CsPbF3 [I4/mcm] | PBE | V/N: 23.1 Å³/atom; vs experimental value: CsPbF3 (Pm-3m): volume = 22.12 Å³/atom (diffraction)